DFT results

With PET-OMAD-S (machine-learned potential), we obtain for RhAl3 (Pm-3n) an energy of formation of -0.58 eV/atom.

With PET-MAD-S 1.6 (machine-learned potential), we obtain for Na2AsF5 (I4mm) a volume of 13.2 Å³/atom.

With DFT (PBEsol), we obtain for Zr2RuN3 (zirconium ruthenium nitride) (P-3m1) an energy of formation of -1.20 eV/atom.

Calculations on KLaSi2O6 (Fm-3m) with LC-ωPBE yield a lowest optical phonon at the zone centre (negative if imaginary) of 201.8 cm⁻¹.

With r²SCAN+D3(BJ), we obtain for TiPtSSe3 (Pm) a volume of 20.9 Å³/atom.

With DFT (PBEsol), we obtain for CaMg2Se3 (calcium magnesium selenide) (Immm) a volume of 22.0 Å³/atom.

Calculations on intermetallic CsHg2 (Imma) with PET-OMat-S (machine-learned potential) (remark: doubtful: it relaxed to a cell whose proportions differ from the given one's by over 8%) yield a volume of 41.9 Å³/atom.

Calculations on Cd2BeZnS3Se (Pm) with r2SCAN meta-GGA yield a volume of 21.6 Å³/atom.

Calculations on intermetallic TiMo2 (Fd-3m) with SevenNet-l3i5 (machine-learned potential) yield a bulk modulus of 203 GPa.

Calculations on intermetallic Sc4RuCo (I422) with optB88-vdW yield a density of states within about 0.2 eV of the Fermi level of 1.097 states/eV per atom.

Calculations on rock-salt titanium carbide (Fm-3m) (under uniaxial strain of -0.75% in the [001] direction) with r²SCAN+rVV10 yield a resistivity times mean free path, ρλ (along c) of 23.48 10⁻¹⁶ Ω m², an energy relative to the unstrained cell of 0.870 meV/atom and a uniaxial stress, positive in tension of -3.805 GPa.

With DFT (PBEsol), we obtain for CaNiAsN (P4/nmm) a lowest optical phonon at the zone centre (negative if imaginary) of 129.8 cm⁻¹, a resistivity from phonons at 300 K (in the basal plane) of 29.10 μΩ cm, a resistivity from phonons at 300 K (along c) of 111.5 μΩ cm, an electron-phonon coupling constant λ of 0.332 and an electrons' mean free path at 300 K of 5.020 nm.

With HSE06 hybrid DFT, we obtain for Cs3AgTe (P63/m) a volume of 50.5 Å³/atom.

Calculations on Zr4O (zirconium oxide) (Pm-3m) with r2SCAN meta-GGA yield a density of states within about 0.2 eV of the Fermi level of 0.689 states/eV per atom, a Drude plasma energy (mean over directions) of 4.742 eV and a resistivity times mean free path, ρλ (mean over directions) of 11.14 10⁻¹⁶ Ω m².

Calculations on stibnite antimony trisulfide (Pnma) ((001)-plane biaxial strain: +3%) with r²SCAN+D3(BJ) yield an energy relative to the unstrained cell of 8.562 meV/atom and a mean in-plane stress, positive in tension of 1.773 GPa.

With DFT (PBEsol), we obtain for K2Ag2TiSe4 (potassium silver titanium selenide) (C222) (remark: doubtful) a hole mass (harmonic mean over directions) of 0.663 m_e.

With DFT (PBEsol), we obtain for MgP4 (P21/c) an energy of formation of -0.32 eV/atom.

With vdW-DF-cx, we obtain for Nb2H (niobium hydride) (C222) an energy of formation of -0.20 eV/atom.

With DFT (PBEsol), we obtain for intermetallic TaCr7 (I4/mmm) a volume of 12.0 Å³/atom.

Calculations on Mg2Pb2Se3Te (Cm) with HSE06 hybrid DFT yield a calculated smallest direct gap of 1.972 eV.

With HSE06+D3(BJ), we obtain for tetradymite-type Sb2SeTe2 (under 1 GPa) a volume of 28.0 Å³/atom. As measured, Sb2SeTe2 (R-3m) at ambient pressure has a volume of 30.32 Å³/atom (302 K, diffraction).

With HSE03, we obtain for intermetallic Li8Al (I4/mmm) (in the Ag8Al lattice) (remark: doubtful) a density of states within about 0.2 eV of the Fermi level of 0.339 states/eV per atom.

Calculations on LiZn2AlSe4 (lithium zinc aluminum selenide) (I-4) with r²SCAN+D3(BJ) (remark: without LO-TO splitting) yield a top optical phonon of 397 cm-1.

With r2SCAN meta-GGA, we obtain for InBiSb2O6 (Pc) a highest zone-centre vibration of the computed cell of 706.9 cm⁻¹.

With r2SCAN meta-GGA, we obtain for Pb6S3Se2Te (C2/m) a calculated band gap of 0.68 eV.

Calculations on VFeSb (vanadium iron antimonide) (P63/mmc) (under uniaxial strain of -3% in the [1-100] direction) with HSE06 hybrid DFT yield a calculated band gap of 0.00 eV.

With MACE-MPA-0 (machine-learned potential), we obtain for ZnMoO4 (P2/c) a volume of 11.5 Å³/atom. As measured, ZnMoO4 (P-1) has a volume of 14.27 Å³/atom (diffraction).

Calculations on intermetallic Mg2RhAu4 (I4/mmm) with optB86b-vdW yield an energy of formation of -0.38 eV/atom.

Calculations on SrCu2Te2 (I4/mmm) with HSE06 hybrid DFT yield a calculated band gap of 1.18 eV.

With r2SCAN meta-GGA, we obtain for MgScGaS4 (Imma) a lowest optical phonon at the zone centre (negative if imaginary) of 107.8 cm⁻¹, a mean lattice thermal conductivity at 300 K of 10.45 W/(m K) and a mean lattice thermal conductivity at 300 K with a single isotope of each element of 10.53 W/(m K).

With vdW-DF-cx, we obtain for SrPdH2 (strontium palladium hydride) (R-3m) (remark: without LO-TO splitting) a top optical phonon of 1826 cm-1.

Calculations on intermetallic TaSn (P213) with HSE06 hybrid DFT yield a density of states within about 0.2 eV of the Fermi level of 0.275 states/eV per atom.